First-principles data

Ta3W3N4 in P4mm, +1% uniaxial deformation along [110], cell otherwise fixed by DFT (PBEsol) => density of states N(E) averaged over approximately EF ± 0.2 eV 0.303 states/eV per atom, energy relative to the unstrained structure 2.557 meV/atom, uniaxial stress σ (positive in tension) 7.156 GPa
vacancy-ordered double perovskite cesium chloroplatinate in Fm-3m, uniaxial [111] strain of -0.5% by DFT (PBEsol) => volume per atom 29.4 Å³ per atom [experiment: unstrained Cs2PtCl6 (Fm-3m): volume 29.35 Å³/atom (diffraction)]
TaP (tantalum phosphide) in I4_1md, uniaxial [100] strain of -1.5% by DFT (r2SCAN) => volume per atom 15.7 Å³ per atom
TaRu2 in Fd-3m by RPBE => calculated band gap 0.00 eV
Na3AsSe3 in R3c, on the lattice of Ag3AsSe3 by DFT (r2SCAN) (remark: doubtful) => hole effective mass mh* harmonically averaged over directions 1.276 mₑ
ZrHfO4 in Cmmm by HSE06@PBE => calculated band gap 5.64 eV
Ag2Nb2O3Se3 in R3 by WC (remark: doubtful: it includes the strain energy of another functional's geometry) => formation energy from the elements -1.13 eV per atom
WMoP2I2 in Pmc2_1, under 1 GPa pressure by rev-vdW-DF2 => density of states N(E) averaged over approximately EF ± 0.4 eV 0.597 states/eV per atom
Mn2Ir4HgGe in R-3m, biaxially strained by -1.5% in the (0001) plane by DFT (PBE) => strain perpendicular to the (0001) plane 1.493 %
Mg6MnO8 in Fm-3m by DFT (PBEsol) => electron effective mass m* 3.12 mₑ
w-boron nitride by GW (G0W0 from PBEsol) => calculated Eg^dir 10.18 eV [experiment: BN (hexagonal (h-BN), P63/mmc): smallest direct gap 6.4 eV (film, 300 K, photocurrent spectroscopy)]
Mo4SSe7 in Pm by r²SCAN+D3(BJ) => hole effective mass mh* harmonically averaged over directions 0.893 mₑ
VW2Ge3Si3 in I4mm by PET-OMat-S (machine-learned potential) => VRH shear modulus G 133.8 GPa, Hill-averaged Young's modulus 320.0 GPa, C11 297.1 GPa, C12 131.4 GPa, C13 87.26 GPa, C33 373.8 GPa
Cs2Mg3N2S in P6/mmm by DFT (LDA) => calculated band gap 0.28 eV
Li2HfO3 in C2/m by HSE06@PBE => calculated Eg^dir 6.524 eV
MoSSe, sheet, +1% biaxial strain in its plane by DFT (r2SCAN) (remark: doubtful) => electron affinity (EA) 4.04 eV
MgCdZnSe3 in P3m1 by MACE-MPA-0+D3(BJ) (machine-learned potential) => B0 51 GPa
In4NPAs2 in P1, Cm ordering, 54% unlike pairs by DFT (r2SCAN) => ρ 5.644 g/cc, mean nearest-neighbour (NN) spacing 2.385 angstrom
CsLiTa2O6 in Fm-3m, under 2.5 GPa pressure by DFT (PBEsol) => unit cell dimension a 8.003 angstrom, ρ 7.745 g/cc, mean nearest-neighbour (NN) spacing 2.167 angstrom, mean bond length between the Cs site and its 12 nearest neighbours 2.830 angstrom
In4PAs3 in Amm2 by GFN1-xTB (tight binding) => volume per atom 27.7 Å³ per atom
InY2AlN4 in P-4m2, uniaxial [100] strain of -0.5% by DFT (PBE) => c 8.758 angstrom, ρ 5.123 g/cc, mean nearest-neighbour (NN) spacing 2.134 angstrom, shortest Al–X distance (X in the first shell) 1.960 angstrom, longest Al–neighbour distance in the first coordination sphere 1.967 angstrom, mean transverse strain ε_trans 0.257 %
β-tin(IV) nitride by rSCAN => volume per atom 16.6 Å³ per atom
W4S5Se3 in P3m1 by HSE06@PBE => calculated band gap 1.21 eV
SnCSi2O8 in Cmmm by DFT (r2SCAN) => electron effective mass m* 0.38 mₑ